DFT results

compound, space group, case, measured, method, remark, mean atomic volume [Å³/atom]
CaBa₃Te₂Se₂, Ima2, -, -, PET-MAD-S 1.6 (machine-learned potential), -, 37
orthorhombic-I hafnium dioxide, -, "ε_[100] = +1%, uniaxial", unstrained HfO2 (Pbca): volume = 11.04 Å³/atom (diffraction), DFT (PBEsol), -, 11
C₂H₈ClNOPb, P1̄, -, -, HSE06+D3(BJ), -, 13
Al₂BeP₂, P6₃/mmc, -, -, hybrid DFT (HSE06), -, 17
Rb4CuAu3O8, Cm, at 0.5 GPa, -, PET-OMAD-S (machine-learned potential), -, 21
Al₃Cu₂, P3̄m1, "ε_[11̄00] = +1.6%, uniaxial", -, DFT (PBEsol), -, 15
Ni₂Zr₃HfGe₂Si₂, Cm, "(010) biaxial strain, ε = -4.5%", -, MACE-MPA-0 (machine-learned potential), -, 16
Ru₃Ti₃Si₂Ge, P6̄, -, -, DFT (LDA), -, 14
PbCa₃Se₄, Imma, -, -, hybrid DFT (HSE06), -, 27
GaCu₂Ca, R3̄m, -, -, PET-OMAD-S (machine-learned potential), -, 18
B₄NP₂Sb, Pmm2, -, -, DFT (r2SCAN), -, 12
GaAuTe2, R-3m, -, -, DFT (r2SCAN), -, 24
B8P6SbAs, Amm2, -3.6% uniaxial strain along [001], -, PET-OMAD-S (machine-learned potential), -, 12
ZrAg₂Ba₂Se₄S, Cm, -, -, MS0, -, 26
Co₂W, C2/m, at 3 gigapascals, -, HISS, -, 11
Sn₃InNi₃, Cm, -, -, DFT (PBEsol), -, 17
TiAl3-type Pt₃V, -, "ε_[001] = -2%, uniaxial", unstrained Pt3V (I4/mmm): volume = 14.36 Å³/atom (diffraction), MEAM (force field), -, 14
Au₃Ag₂MgCa, C2, -, -, DFT (r2SCAN), -, 20
Mo₅Al₂, R3̄m, -, -, EAM (force field), -, 16
CuPdPt₂Mg₄, R3̄m, -, -, hybrid DFT (HSE06), -, 16
Sr3Rh7Cu2, R-3m, at 10 GPa, -, DFT (r2SCAN), -, 17
Zn₂BaAs₂, P3̄m1, -, Zn2BaAs2 (Pnma): volume = 23.19 Å³/atom (diffraction), vdW-DF-C09, -, 24
TaRu, Cmcm, -, TaRu (P4/mmm): volume = 15.96 Å³/atom (diffraction), OFR2, -, 16
CdHgMn2S4, I-42m, -, -, MACE-MPA-0 (machine-learned potential), -, 24
Hf4ZrBN4, I4/m, -, -, MACE-MPA-0 (machine-learned potential), -, 12
CoCrMn₁₄, P4/mmm, -, -, MACE-MPA-0 (machine-learned potential), -, 11
Ag₅Ti₂, R3̄m, -, -, DFT (r2SCAN), -, 17
IrMnMoGe, F4̄3m, "ε_[001] = -2%, uniaxial", -, DFT (PBEsol), doubtful, 14
InZnNi₆, P6̄m2, AFM stacking of FM (0001) layers, -, DFT (PBEsol), -, 12
cesium hexachlorouranate(IV), P3̄m1, -, volume = 32.61 Å³/atom (diffraction), DFT (PBEsol), -, 32
K2InGaTe4, I-4, I-4 order with 33% unlike pairs, -, DFT (PBEsol), -, 37
In₂ZnZr₃, P4/mmm, -, -, DFT (PBEsol), -, 20